CsPbBr2Cl in P4/mmm, -1% biaxial strain in the (110) plane
functional: GW (G₀W₀@PBE)
theoretical band-gap energy: 2.17 eV
experimental value: unstrained CsPbBr2Cl (phase not stated): band gap 2.57 eV (polycrystal)

In4Al2B2Sb3As5 in Amm2, +2.25% shear strain between [100] and [010]
functional: PBEsol
E_strain: 0.792 meV atom⁻¹
shear stress τ: 0.443 GPa

Mn3S2Se in I-4m2, #119, ↑↓↑↓ spin stacking of (100) planes
functional: revPBE
largest atomic spin magnetic moment: 4.438 μ_B
total energy relative to the ferromagnetically initialized calculation: -228.0 meV per Mn atom

CO2 in P6222
functional: PBEsol+D3
atomic volume: 8.1 Å³/atom
experimental value: CO2 (Pa-3): volume 14.82 Å³/atom (150 K, diffraction)

RbLiTa2O6 in Pmm2, #25, ε_[100] = +1%, uniaxial
functional: SCAN
me*: 0.50 m_0

NbMo2ReS8 in Imm2, #44, (010) plane strained biaxially by -1.5%
functional: PBE+D3(BJ)
atomic volume: 17.0 Å³/atom

SnSiO4 in Cmmm, #65
functional: GW (G₀W₀@PBEsol)
theoretical band-gap energy: 3.72 eV

Si2CGe in P-4m2, #115, (001) plane strained biaxially by +2%
functional: PET-OMAD-S (machine-learned potential)
frequency of the lowest Γ-point optical mode (negative values denote imaginary frequencies): 170.5 cm⁻¹

FeCoNi in I4mm, #107
functional: LDA
DOS within ~0.2 eV of EF: 1.260 states/eV per atom
average electron speed at the Fermi level: 2.437 10⁵ m/s
DOS spin polarization near EF: -64.97 %
largest atomic spin magnetic moment: 2.459 μ_B

WMo2ReS8 in Pmm2, #25
functional: PBE+D3(BJ)
longest center-to-vertex distance in the S coordination polyhedron: 2.439 angstrom

WMoO6 in P21, +3.38% shear strain between [100] and [010]
functional: PBEsol
remark: doubtful
longest center-to-vertex distance in the O coordination polyhedron: 1.913 angstrom

MgZnSSe in P3m1
functional: PBE
me*: 0.16 m_0

TiNbCo6 in P-6m2, #187
functional: PBEsol
remark: doubtful
D_calc: 8.984 g cm⁻³
average nearest-neighbor distance: 2.463 angstrom
cell length c: 4.097 angstrom

TiWN in Cm, -1.5% biaxial strain in the (001) plane
functional: rev-vdW-DF2
DOS within ~0.2 eV of EF: 0.360 states/eV per atom

erbium orthoniobate in I-4m2, #119, (001) plane strained biaxially by -2%
functional: PBEsol
atomic volume: 14.2 Å³/atom

Au2AgGe in P-6m2, #187
functional: PBE+D3(BJ)
atomic volume: 19.7 Å³/atom

Ba4HfZrTi2O12 in Amm2, #38
functional: PBE
remark: doubtful
hole effective mass (harmonic mean over directions): 1.324 m_0

Co3NiSi8 in Pmmm, #47, (001) plane strained biaxially by +3%
functional: PBE
remark: doubtful: the average over energy may be far from the value at the Fermi level itself, and can even change the other way
DOS within ~0.4 eV of EF: 0.285 states/eV per atom

carbon in Fd-3m, #227, (001) plane strained biaxially by -1.5%
functional: r²SCAN
frequency of the lowest Γ-point optical mode (negative values denote imaginary frequencies): 1350 cm⁻¹
mean electronic dielectric constant ε∞: 5.738
polarization-averaged long-wavelength refractive index: 2.395
birefringence (ne − no): 0.043
experimental value: unstrained C (Fd-3m): electronic permittivity 5.7; unstrained C (diamond, Fd-3m): refractive index 2.417 (visible light); unstrained C (graphite, P63/mmc): size of the birefringence 0.5 (single crystal)

zinc-blende boron monophosphide in F-43m, #216, ε_[111] = +3%, uniaxial
functional: PET-OMat-S (machine-learned potential)
frequency of the lowest Γ-point optical mode (negative values denote imaginary frequencies): 760.7 cm⁻¹

KLaZr2O6 in P4/mmm
functional: HSE06@PBE
theoretical direct band gap: 5.130 eV

α-gallium mononitride, ε_[11-20] = +1.5%, uniaxial
functional: Tersoff (force field)
atomic volume: 11.5 Å³/atom
experimental value: unstrained GaN (P63mc): volume 11.52 Å³/atom (diffraction)

PdNi3Ge4 in Pm, #6
functional: PBEsol
E_f: -0.40 eV per atom

MgCoO2 in P3m1, #156, in the unit cell of MgMnO2
functional: PBE
bulk modulus K: 91 GPa